Formula, Symmetry, Functional, Result, lab value
NpCd2Na3S6, "C2/m, no. 12", HSE06 hybrid DFT, computed E_g (direct) 1.61 eV, -
C8H8BrNO4S, "P-1, no. 2", HSE06 hybrid DFT, computed E_g (direct) 4.81 eV; computed band gap in the presence of spin-orbit coupling 4.67 eV, -
PuCdRb2O6, "Fm-3m, no. 225", HSE06 hybrid DFT, computed E_g (direct) 2.15 eV, -
AgHg2AlS4, I-42m, HSE06 hybrid DFT, computed E_g (direct) 1.57 eV; computed band gap in the presence of spin-orbit coupling 1.54 eV; computed direct band gap with SOC 1.57 eV, -
Fr2AgF6, I4/mmm, r2SCAN meta-GGA, computed E_g (direct) 0.58 eV; computed band gap in the presence of spin-orbit coupling 0.56 eV, -
ScK5O4, "Pmmn, no. 59", r2SCAN meta-GGA, computed E_g (direct) 2.67 eV, -
HgCrIrO6, C2, HSE06 hybrid DFT, computed E_g (direct) 0.69 eV, -
SrSiO3, "R-3c, no. 167", HSE06 hybrid DFT, computed E_g (direct) 6.22 eV; computed band gap in the presence of spin-orbit coupling 6.19 eV, -
Sc2EuTe4, "P2/m, no. 10", HSE06 hybrid DFT, computed E_g (direct) 0.51 eV, -
NbMnZn2O6, "P1, no. 1", r2SCAN+U, computed E_g (direct) 1.49 eV, -
Rh3MnNa3O8, "R-3m, no. 166", HSE06 hybrid DFT, computed E_g (direct) 2.47 eV, -
PdCdCl4, "P21/c, no. 14", HSE06 hybrid DFT, computed E_g (direct) 2.70 eV; computed band gap in the presence of spin-orbit coupling 2.42 eV, -
CaGeBr4, "C2, no. 5", HSE06 hybrid DFT, computed E_g (direct) 3.85 eV; computed band gap in the presence of spin-orbit coupling 3.55 eV, -
C16H11N5S2, "P-1, no. 2", HSE06 hybrid DFT, computed E_g (direct) 2.73 eV; computed band gap in the presence of spin-orbit coupling 2.72 eV, -
γ-AlNaO2, -, HSE06 hybrid DFT, computed E_g (direct) 5.46 eV; computed band gap in the presence of spin-orbit coupling 5.46 eV, -
InTe2O5F, "C2221, no. 20", HSE06 hybrid DFT, computed E_g (direct) 4.81 eV; computed band gap in the presence of spin-orbit coupling 4.57 eV; computed direct band gap with SOC 4.72 eV, -
KRbGeS3, "C2/m, no. 12", HSE06 hybrid DFT, computed E_g (direct) 3.38 eV; computed band gap in the presence of spin-orbit coupling 3.30 eV, -
kamchatkite KCu3O9S2Cl, "Pnma, no. 62", HSE06 hybrid DFT, computed E_g (direct) 3.64 eV, -
NpCa2Cs3Se6, "C2/m, no. 12", HSE06 hybrid DFT, computed E_g (direct) 1.57 eV, -
half-Heusler SnAlLi, "F-43m, no. 216", HSE06 hybrid DFT, computed E_g (direct) 1.73 eV; computed band gap in the presence of spin-orbit coupling 0.31 eV; computed direct band gap with SOC 1.58 eV, -
CrPbLiO4, "Imma, no. 74", HSE06 hybrid DFT, computed E_g (direct) 2.37 eV; computed band gap in the presence of spin-orbit coupling 2.34 eV, -
FeLa2GeO6, "P-1, no. 2", HSE06 hybrid DFT, computed E_g (direct) 3.70 eV, -
V2ZnSrO7, "P21/c, no. 14", HSE06 hybrid DFT, computed E_g (direct) 4.42 eV; computed band gap in the presence of spin-orbit coupling 4.42 eV, -
Gd2O3, "R-3c, no. 167", HSE06 hybrid DFT, computed E_g (direct) 5.81 eV, "Gd2O3 (C2/m): optical gap 5.1 eV (roughly, at an unstated temperature, by electron energy-loss spectroscopy, on a thinned polycrystal)"
C10H11NO4, "P-1, no. 2", HSE06 hybrid DFT, computed E_g (direct) 3.78 eV; computed band gap in the presence of spin-orbit coupling 3.78 eV, -
TlSbTeSe, R3m, HSE06 hybrid DFT, computed E_g (direct) 0.30 eV; computed band gap in the presence of spin-orbit coupling 0.09 eV; computed direct band gap with SOC 0.09 eV, -
PtRb4P2, "R-3m, no. 166", HSE06 hybrid DFT, computed E_g (direct) 1.10 eV, -
NiNF, "P-3m1, no. 164", r2SCAN+rVV10, computed E_g (direct) 0.71 eV, -
WK2O2F4, "C2/m, no. 12", HSE06 hybrid DFT, computed E_g (direct) 4.20 eV; computed band gap in the presence of spin-orbit coupling 4.18 eV; computed direct band gap with SOC 4.19 eV, -
IrMgY2O6, "R3, no. 146", HSE06 hybrid DFT, computed E_g (direct) 1.54 eV, -
Tc2ZnO8, "P-3m1, no. 164", r2SCAN+rVV10, computed E_g (direct) 3.65 eV, -
IrK2F6, "P-3m1, no. 164", r2SCAN meta-GGA, computed E_g (direct) 0.57 eV, -